First-principles data

Q: What does DFT (LDA) give for a cubic Li2AgPd(110) slab [Fm-3m, No. 225] (8.4 Å thick film) (remark: doubtful)?
A: The electronic DOS in a window of about ±0.2 eV centered on the Fermi energy is 0.208 states/eV per atom.

Task: estimate the DFT (PBE) result for a tetragonal MoWSi4(100) slab [P4/nmm, No. 129] (9.7 Å thick film).
Answer: electronic DOS in a window of about ±0.2 eV centered on the Fermi energy 0.504 states/eV per atom

Task: estimate the DFT (PBE) result for trigonal GaBAs2 [P3m1, No. 156].
Answer: electronic DOS in a window of about ±0.2 eV centered on the Fermi energy 0.046 states/eV per atom

Task: estimate the DFT (r2SCAN) result for a tetragonal SrPtGe3(100) slab [I4mm, No. 107] (9.0 Å thick film).
Answer: electronic DOS in a window of about ±0.2 eV centered on the Fermi energy 0.332 states/eV per atom

Task: estimate the DFT (PBEsol) result for a slab model of the (111) surface of Ru (elemental ruthenium) (roughly 11 Å in thickness, outermost Ru sites occupied by Cu).
Answer: electronic DOS in a window of about ±0.2 eV centered on the Fermi energy 0.921 states/eV per atom

Task: estimate the DFT (PBE) result for a tetragonal YB2C2(101) slab [P4/mbm, No. 127] (8.8 Å thick film).
Answer: electronic DOS in a window of about ±0.2 eV centered on the Fermi energy 0.214 states/eV per atom

Task: estimate the DFT (PBE) result for a rhombohedral ZrTi3N4(11-20) slab [R-3m, No. 166] (6.1 Å thick film).
Answer: electronic DOS in a window of about ±0.2 eV centered on the Fermi energy 0.508 states/eV per atom

Q: What does DFT (PBE) give for a tetragonal TiRu2Al(110) slab [P4/mmm, No. 123] (8.5 Å thick film)?
A: The electronic DOS in a window of about ±0.2 eV centered on the Fermi energy is 0.675 states/eV per atom.

Q: What does DFT (PBE) give for a hexagonal Laves phase CaMg2(10-10) slab (10.8 Å thick film)?
A: The electronic DOS in a window of about ±0.2 eV centered on the Fermi energy is 0.781 states/eV per atom.

Task: estimate the DFT (PBE) result for the (10-10) surface of Be2GaTi3 [P-3m1] (14.6 Å film).
Answer: electronic DOS in a window of about ±0.2 eV centered on the Fermi energy 0.988 states/eV per atom

Q: What does DFT (PBEsol) give for the (100) surface of Ta2VC3 [Immm] (9.2 Å film)?
A: The electronic DOS in a window of about ±0.2 eV centered on the Fermi energy is 0.489 states/eV per atom.

Q: What does RPBE give for an orthorhombic PdCuSn2(010) slab [Pnnm, No. 58] (10.6 Å thick film) (remark: doubtful)?
A: The electronic DOS in a window of about ±0.2 eV centered on the Fermi energy is 0.506 states/eV per atom.

Q: What does DFT (PBE) give for an orthorhombic Cu2HgZn(110) slab [Pmmm, No. 47] (4.3 Å thick film)?
A: The electronic DOS in a window of about ±0.2 eV centered on the Fermi energy is 0.431 states/eV per atom.

Task: estimate the DFT (PBE) result for a (10-10) film of MoP (about 14 Å thick).
Answer: electronic DOS in a window of about ±0.2 eV centered on the Fermi energy 0.529 states/eV per atom

Q: What does r2SCAN+rVV10 give for a slab model of the (100) surface of SrSnP (approximately 9 Å thick, indexed in the unit cell of the ordered structure)?
A: The electronic DOS in a window of about ±0.2 eV centered on the Fermi energy is 0.307 states/eV per atom.

Q: What does DFT (PBEsol) give for a slab model of the (110) surface of TiO2 (titanium(IV) oxide) (roughly 8 Å in thickness, outermost O sites occupied by S) (remark: doubtful)?
A: The electronic DOS in a window of about ±0.2 eV centered on the Fermi energy is 0.201 states/eV per atom.

Task: estimate the DFT (PBE) result for trigonal NbVC [P3m1, No. 156].
Answer: electronic DOS in a window of about ±0.2 eV centered on the Fermi energy 0.573 states/eV per atom, mean Fermi speed 2.328 10⁵ m/s, polycrystalline shear modulus in the Voigt-Reuss-Hill approximation 67.89 GPa, Hill Young's modulus EH 184.3 GPa, c11 406.7 GPa and c12 133.5 GPa

Task: estimate the DFT (LDA) result for a slab model of the (10-10) surface of NiCdSn2 (approximately 7 Å thick, indexed in the unit cell of the ordered structure).
Answer: electronic DOS in a window of about ±0.2 eV centered on the Fermi energy 0.573 states/eV per atom

Q: What does rVV10 give for a tetragonal SrNi2As2(101) slab [I4/mmm, No. 139] (7.7 Å thick film)?
A: The electronic DOS in a window of about ±0.2 eV centered on the Fermi energy is 0.560 states/eV per atom.

Task: estimate the DFT (PBE) result for an orthorhombic TiNiSi(010) slab (7.3 Å thick film).
Answer: electronic DOS in a window of about ±0.2 eV centered on the Fermi energy 1.020 states/eV per atom

Task: estimate the DFT (r2SCAN) result for tetragonal CoNiCu [I4mm, No. 107].
Answer: electronic DOS in a window of about ±0.2 eV centered on the Fermi energy 0.679 states/eV per atom, mean Fermi speed 3.940 10⁵ m/s, spin polarization near the Fermi level -61.16 % and largest local magnetic moment (spin contribution) 1.960 Bohr magnetons

Task: estimate the vdW-DF-C09 result for a free-standing 2D crystal of 1T-titanium(IV) telluride (number of layers: 1).
Answer: electronic DOS in a window of about ±0.2 eV centered on the Fermi energy 0.479 states/eV per atom

Q: What does DFT (PBE) give for CuAl2-type chromium diantimonide?
A: The electronic DOS in a window of about ±0.2 eV centered on the Fermi energy is 0.549 states/eV per atom, the spin polarization near the Fermi level is 34.78 % and the largest local magnetic moment (spin contribution) is 2.234 Bohr magnetons.
Measurements on CrSb2 (Pnnm) find an ordered moment of 1.94 μB (for Cr, by neutron diffraction).

Task: estimate the DFT (PBEsol) result for a (001) film of Co2Pd (about 12 Å thick ({110} on the underlying cubic axes), with Mn for the outermost Co).
Answer: electronic DOS in a window of about ±0.2 eV centered on the Fermi energy 0.909 states/eV per atom, spin polarization near the Fermi level -68.06 % and largest local magnetic moment (spin contribution) 3.827 Bohr magnetons